GGA-PBEsol predicts that BAl2N3 (P63mc) has a static dielectric constant κ of 11.0. LDA predicts that BaCdPF (P4/nmm) (+4.5% biaxial strain in the (001) plane) (remark: doubtful) has a static dielectric constant κ of 21.1. r2SCAN+D4 gives GaAl4P4As (R3m) (at 8 GPa) a static dielectric constant κ of 9.6. LDA predicts that zincblende GaP (on the lattice of AlP) has a static dielectric constant κ of 12.9. As measured, unstrained GaP (zincblende, F-43m) has a static permittivity of 11.1 (300 K). GGA-PBE gives ordered Mg0.5Zn0.5O (R-3m, #166) (+2.4% uniaxial strain along [0001]) a static dielectric constant κ of 20.0. GGA-PBEsol gives chalcopyrite-type ZnGeP2 (+0.5% uniaxial strain along [001]) a static dielectric constant κ of 13.8. As measured, unstrained ZnGeP2 (chalcopyrite, I-42d) has a static permittivity of 11.48. GGA-PBEsol predicts that anti-CdCl2-type Cs2O (-3.6% biaxial strain in the (0001) plane) (remark: doubtful) has a static dielectric constant κ of 11.3. GGA-PBE gives 2H-SiC (P63mc) (+1% uniaxial strain along [0001], other dimensions held) a static dielectric constant κ of 10.6. In the lab, unstrained SiC (α, P63mc) shows a static permittivity of 9.7 (298 K). GGA-PBEsol predicts that wurtzite AlSb (+1.6% biaxial strain in the (0001) plane) (remark: doubtful) has a static dielectric constant κ of 13.4. Experiment gives unstrained AlSb (F-43m) a static permittivity of 12.04. GGA-PBEsol predicts that Mg4CdZnO6 (P2/m) (at 16 GPa) has a static dielectric constant κ of 11.7. r²SCAN gives α-LiAlO2 (R-3m) a static dielectric constant κ of 11.0. r²SCAN gives H4NF (P63mc) (-1% biaxial strain in the (0001) plane) a static dielectric constant κ of 4.0. GGA-PBE gives KYS2 (R-3m, #166) (+1.5% uniaxial strain along [1-100]) a static dielectric constant κ of 12.6. GGA-PBE gives HfNiSi (F-43m, #216) (-2.25% biaxial strain in the (001) plane, other dimensions held) (remark: doubtful) a static dielectric constant κ of 23.7. GGA-PBEsol predicts that wurtzite BN (+2% biaxial strain in the (11-20) plane, other dimensions held) has a static dielectric constant κ of 7.1. Measurements on unstrained BN (phase not stated) find a static permittivity of 4.15 (283 K, at 1 MHz). r2SCAN+D3(BJ) predicts that PbFCl-type SrFCl has a static dielectric constant κ of 7.8. In experiments on it, the static permittivity is 8.2 (in the basal plane). GGA-PBEsol gives GeSiO4 (Cmmm) (-1% biaxial strain in the (001) plane) a static dielectric constant κ of 11.7. GGA-PBEsol predicts that C (Fd-3m, #227) (at 4 GPa) has a static dielectric constant κ of 5.8. Measurements on C (diamond, Fd-3m) at ambient pressure find a static permittivity of 5.87 (300 K, type I). GGA-PBEsol gives AgHF2 (R-3m, #166) (at 12 GPa) a static dielectric constant κ of 9.2. GGA-PBE predicts that MgAgAs-type TiPtGe has a static dielectric constant κ of 24.9. GGA-PBEsol predicts that LiBeN (P21/c, #14) has a static dielectric constant κ of 9.4. GGA-PBEsol predicts that β-Si3N4 (P63/m, #176) (started as P63) has a static dielectric constant κ of 8.2. Experiment gives it a static permittivity of 7.9 (β, ceramic, 298 K). GGA-PBEsol predicts that ordered AlP0.5As0.5 (P3m1, #156) (-2% uniaxial strain along [0001]) has a static dielectric constant κ of 11.1. GGA-PBE predicts that ordered Mg0.5Cd0.25Zn0.25S (I-42m, #121) (+2.4% biaxial strain in the (001) plane) has a static dielectric constant κ of 8.4.